Computed values

Formula	Symmetry	System	Theory	Remark	Result	experiment
CaBi2O6	P-31m	-	GGA-PBEsol	-	B0 86 GPa	-
TiMoNi₂Al₄	Pmm2	-	LDA	-	average DOS within approximately ±0.4 eV of the Fermi level 0.679 states/eV per atom	-
AgAu₁₁Zn₆Ga₁₂	P31m	-	HSE12	-	average DOS within approximately ±0.4 eV of the Fermi level 0.298 states/eV per atom	-
La4HfAs5	I4	-	GGA-PBEsol	-	V/N 26.3 Å³/atom	-
InGa6Sb7	P1	-	GGA-PBEsol	-	a-axis length 4.366 angstrom; unit cell dimension b 9.750 angstrom; cell parameter along the c axis 10.68 angstrom	-
Ti₈NbWN₁₀	Cmmm	-	mBEEF	doubtful: it includes the strain energy of another functional's geometry	formation energy -1.52 eV/atom	-
CsGaCl₃ (010)	P-1	13.3 Å thin film	HSE	-	E_vac − E_VBM 6.54 eV	-
V₂Sn₂S₃Se₅	-	neutral S monovacancy (v_S) (site 2 of 3) in a sheet, supercell size: 36 atoms	HSE	doubtful: the cells may be in different spin or electronic states, so their differences needn't come from the stated change	calculated energy of the lowest unoccupied state relative to the highest occupied state 0.873 eV	-
Pd₂Ge (101)	I4/mmm	13.3 Å thin film	SevenNet-0 (machine-learned potential)	doubtful	γ_surf 0.96 J m-2	-
Rb2MgClBr3	Immm	(100) surface, 12.5 Å film	r2SCAN+D3(BJ)	-	electron affinity 1.58 eV	-
SrCuMnSe₃	Cmcm	neutral Mn monovacancy (V_Mn), supercell size: 36 atoms	r²SCAN	-	mean radial shift ⟨Δr⟩ of the defect's first neighbours (negative if inward) 0.165 angstrom; maximum host-atom displacement 0.289 angstrom	-
La₂Ir₄InAs₃	P-4m2	neutral As monovacancy (V_As) (5-fold site), 30-atom cell, μi = μi(pure element)	PET-OMat-S (machine-learned potential)	-	defect formation energy 3.04 eV	-
VMo2NbO8	Cmmm	neutral Mo vacancy, 24-atom cell, from the pure elements	r²SCAN	not the ground state	defect formation energy 3.47 eV	-
V₂CrS₆	C2/m	-	rVV10	-	V/N 18.0 Å³/atom	-
CaPtPdGa₅	Imm2	-	SevenNet-l3i5 (machine-learned potential)	-	formation energy -0.58 eV/atom	-
NiVO₄	C2/c	-	r²SCAN	-	maximum local spin moment 0.917 μ_B	-
L12 AuCu₃	-	-	GGA-PBEsol	-	V/N 12.8 Å³/atom	volume 13.08 Å³/atom (diffraction)
SrIn₂Bi	Pmmn	-	LDA	-	average DOS within approximately ±0.2 eV of the Fermi level 0.349 states/eV per atom	-
Cu4C4N4SeS3	R3m	-	PET-OMat-S (machine-learned potential)	-	formation energy 0.12 eV/atom	-
Nb3Si5C8	P3m1	N substituting for C (site 4 of 8), 4.17% N	GGA-PBEsol	-	average DOS within approximately ±0.4 eV of the Fermi level 0.392 states/eV per atom	-
Sc₄Rh₂Ga (0001)	R-3m	14.5 Å thin film	HISS	doubtful: it includes the strain energy of another functional's geometry	γ_surf 1.12 J m-2	-
Ti₄Ru₅Sn (110)	P4/mmm	8.7 Å thin film	vdW-DF3-opt1	-	average DOS within approximately ±0.2 eV of the Fermi level 0.657 states/eV per atom	-
MgPt₅Pd₂	I4/mmm	-	EAM (force field)	-	Voigt–Reuss–Hill shear modulus 54.26 GPa; Young's modulus E in the Hill approximation 151.2 GPa; elastic tensor component C11 290.4 GPa; elastic tensor component C12 220.1 GPa; elastic tensor component C13 209.7 GPa; elastic tensor component C33 265.3 GPa	-
KLiO	Cmce	(001) surface, 12.8 Å film	GAM	-	calculated band gap 1.82 eV	-